Formula & Space group & Method & Result & measured \\
\hline
NbNi2Ru & P4/mmm & DFT (r2SCAN) & quadrupole coupling size (Ni) 9.52 MHz; highest NQR line (Ni) 4.77 MHz; field gradient Vzz (Ru) -7.17 ×10²¹ V/m²; field gradient's asymmetry (Ru) 0.00; quadrupole coupling size (Ru) 79.8 MHz; highest NQR line (Ru) 23.9 MHz & - \\
Ti6ZnAl2 & C2/m & DFT (r2SCAN) & quadrupole coupling size (Al) 3.56 MHz; highest NQR line (Al) 1.01 MHz & - \\
Ca2GaBiAs & P21/m & r²SCAN+rVV10 & quadrupole coupling size (Bi) 363 MHz; highest NQR line (Bi) 60.2 MHz; field gradient Vzz (As) 14.5 ×10²¹ V/m²; field gradient's asymmetry (As) 0.38; quadrupole coupling size (As) 109 MHz; highest NQR line (As) 55.7 MHz & - \\
orthorhombic LaGaO3 & Pnma & DFT (r2SCAN) & quadrupole coupling size (Ga) 1.90 MHz; highest NQR line (Ga) 0.957 MHz & quadrupole coupling = 2 MHz (for Ga, for ⁶⁹Ga, by solid-state NMR, on a powder) \\